Calculated properties

Sc3IrRh2Ga3 (P-62m) was studied in PET-OMAD-S (machine-learned potential) (remark: without LO-TO splitting), where its highest Γ-point phonon frequency equals 259 cm⁻¹.
Within r2SCAN, monoclinic Si₃GeC₆ (Cm) (biaxially strained by +1.5% in the (100) plane) (remark: without LO-TO splitting) is found to have a highest Γ-point phonon frequency of 950 cm⁻¹.
Within SevenNet-l3i5 (machine-learned potential), LiTi2Ir3 (P4/mmm) (remark: without LO-TO splitting) is found to have a highest Γ-point phonon frequency of 559 cm⁻¹.
rhombohedral Zr₃Te₅Se (R3) was studied in BEEF-vdW (remark: without LO-TO splitting), where its highest Γ-point phonon frequency equals 213 cm⁻¹.
Within r2SCAN, tetragonal GaAlIn₂Se₄ (I4̄2m) (remark: without LO-TO splitting) is found to have a highest Γ-point phonon frequency of 374 cm⁻¹.
trigonal TiHf₂S₂Se₄ (P3m1) (biaxially strained by -3% in the (0001) plane) was studied in rVV10 (remark: without LO-TO splitting), where its highest Γ-point phonon frequency equals 327 cm⁻¹.
Within LDA, CdI2-type nickel dioxide (remark: doubtful: it relaxed to a cell whose proportions differ from the given one's by over 8%; without LO-TO splitting) is found to have a highest Γ-point phonon frequency of 667 cm⁻¹.
rock-salt gallium nitride (Fm3̄m) (under uniaxial strain of -1% in the [001] direction) was studied in PBEsol (remark: without LO-TO splitting), where its highest Γ-point phonon frequency equals 293 cm⁻¹. When unstrained GaN (F-43m) is measured, the highest zone-centre phonon is 552 cm⁻¹.